Computed values

Formula & Symmetry & Case & Method & Remark & Volume per atom [A^3/atom] & measured \\
\hline
SrCd2Ag3 & P6/mmm & - & MACE-MPA-0 (machine-learned potential) & - & 23.9 & - \\
arsenopyrite-type iridium dinitride & - & -0.75% strain applied along the [100] axis & HSE06 & - & 8.9 & - \\
sphalerite-type cadmium(II) selenide & - & biaxially strained by +2.4% in the (110) plane & SCAN+rVV10 & - & 29.0 & unstrained CdSe (P63mc): volume 28.05 Å³/atom (diffraction) \\
Al$_2$CdTe$_4$ & I422 & - & PET-OMAD-S (machine-learned potential) & - & 29.0 & - \\
HgAgNaSiTe$_4$ & I$\bar{4}$ & - & HISS & - & 33.0 & - \\
Al$_3$GaN$_3$Sb & P3m1 & - & r2SCAN+rVV10 & - & 14.4 & - \\
NbMo$_2$HfN$_4$ & Pmm2 & - & r2SCAN & - & 10.5 & - \\
Al$_4$PAs$_2$Sb & R3m & +3% strain applied along the [0001] axis & r2SCAN & - & 24.2 & - \\
In$_3$WNb$_2$Hf$_6$ & Cmmm & - & optPBE-vdW & - & 20.9 & - \\
1T-vanadium(IV) selenide & - & - & LDA & doubtful & 18.1 & - \\
Sc$_2$Si$_2$Se$_7$ & C2/m & - & MACE-MPA-0 (machine-learned potential) & - & 27.3 & - \\
TaRu2 & Cmmm & - & HSE06 & - & 14.8 & - \\